First-principles data

We ran r2SCAN on KZn2Cd2As3 (potassium zinc cadmium arsenide) (space group No. 166) and found that its density is 5.276 g/cm3, its avg. NN distance r_NN is 2.658 Å, its a is 4.428 Å, its unit cell dimension c is 34.45 Å and its ⟨d_NN⟩ (Zn site, 4-fold coordination) is 2.687 Å. When LaZnSi (lanthanum zinc silicide) (space group No. 109) is calculated with rVV10, the average volume per atom is 23 Å³ per atom. We ran LDA on SbAlPAs (space group No. 115) and found that its average volume per atom is 25 Å³ per atom. When GaAl2N3 (gallium aluminum nitride) (space group No. 71) ([010] axis strained uniaxially by -1.6%) is calculated with r2SCAN, the calculated smallest valence-to-conduction band gap at the same k-point is 3.529 eV. Experiment gives GaAl2N3 (alloy, P63mc) a band gap of 4.87 eV (film, optical transmittance and reflectance). We ran N12 on AuRhO2 (gold rhodium oxide) (space group No. 194) and found that its orientationally averaged effective hole mass (harmonic average) is 3.544 m0, its modulus of rigidity (Hill average) is 54.07 GPa, its Hill-averaged Young's modulus is 147.6 GPa, its single-crystal elastic constant C11 is 252.1 GPa and its single-crystal elastic constant C12 is 113.3 GPa. When YGaO2Se (space group P4mm) is calculated with PBEsol, the average volume per atom is 16 Å³ per atom. When hcp Ir (space group P63/mmc) is calculated with PET-OMat-S (machine-learned potential), the average volume per atom is 15 Å³ per atom. When Ir (Fm-3m) is measured, the volume is 14.15 Å³/atom (diffraction). When CaNiGeH (space group No. 129) is calculated with PBEsol, the average volume per atom is 15 Å³ per atom. As measured, CaNiGeH (P4/nmm) has a volume of 15.56 Å³/atom (diffraction). We ran r2SCAN on SnGeSi (space group No. 156) (under biaxial strain of +2% in the (0001) plane) (remark: without LO-TO splitting) and found that its maximum zone-center phonon frequency (no LO-TO splitting) is 449 cm⁻¹. When PdCu4 intermetallic (space group No. 87) ([001] axis strained uniaxially by +1.5%) is calculated with r2SCAN (remark: without LO-TO splitting), the maximum zone-center phonon frequency (no LO-TO splitting) is 226 cm⁻¹. We ran HSE06 on AgZnAlTe3 (silver zinc aluminum telluride) (space group No. 1) and found that its highest zone-center phonon frequency of the computed cell is 333.4 cm⁻¹. We ran r2SCAN on AgPdO2 (silver palladium oxide) (space group No. 47) (at the lattice parameters of AgCuO2) and found that its avg. NN distance r_NN is 2.016 Å. We ran HSE06 on Lu2Ga2P2SbAs (space group No. 3) and found that its ΔH_f is -0.6 eV/atom. We ran optB88-vdW on InAl2N3 (indium aluminum nitride) (space group No. 164) ([11-20] axis strained uniaxially by +1.6%) and found that its calculated smallest valence-to-conduction band gap at the same k-point is 2.635 eV. When CsNbOBrCl3 (space group No. 1) is calculated with r2SCAN-L, the average volume per atom is 28 Å³ per atom. We ran EAM (force field) on Ti2PtAg intermetallic (space group No. 123) and found that its B_0 is 126 GPa. We ran r2SCAN+D3(BJ) on HgGaAlTeS2Se (space group P1) and found that its calculated VBM–CBM gap is 1.5 eV. When LiYSSe (space group No. 160) is calculated with HISS, the calculated smallest valence-to-conduction band gap at the same k-point is 4.225 eV, the orientationally averaged effective hole mass (harmonic average) is 0.814 m0, the modulus of rigidity (Hill average) is 26.07 GPa, the Hill-averaged Young's modulus is 66.32 GPa, the single-crystal elastic constant C11 is 110.4 GPa and the single-crystal elastic constant C12 is 32.93 GPa. When CuAl4Si (copper aluminum silicide) (space group No. 166) is calculated with HSE06, the mean density of states in a window of roughly ±0.2 eV centred on E_F is 0.261 states/eV per atom. When MnAu2Ga intermetallic (space group No. 225) (at the lattice parameters of MnCu2Ga) is calculated with PET-OMat-S (machine-learned potential) (remark: without LO-TO splitting), the maximum zone-center phonon frequency (no LO-TO splitting) is 281 cm⁻¹. We ran LDA+SOC on Pd2AgSn intermetallic (space group No. 225) and found that its mean density of states in a window of roughly ±0.2 eV centred on E_F is 0.399 states/eV per atom and its average Fermi velocity is 9.011 10⁵ m/s. We ran r2SCAN+D3(BJ) on NbTeSe4 (space group No. 15) and found that its density is 5.908 g/cm3, its avg. NN distance r_NN is 2.619 Å, its a is 12.11 Å, its cell parameter along the b axis is 7.764 Å, its unit cell dimension c is 6.415 Å and its interaxial angle β in the conventional cell is 91.43 deg. When silicon(IV) sulfide (space group No. 154) (under an applied pressure of 4.5 GPa) is calculated with r2SCAN, the average volume per atom is 20 Å³ per atom. In experiments on SiS2 (I-42d) at ambient pressure, the volume is 21.34 Å³/atom (diffraction). When calcium ferrite-type strontium indium oxide is calculated with PBEsol (remark: without LO-TO splitting), the maximum zone-center phonon frequency (no LO-TO splitting) is 587 cm⁻¹.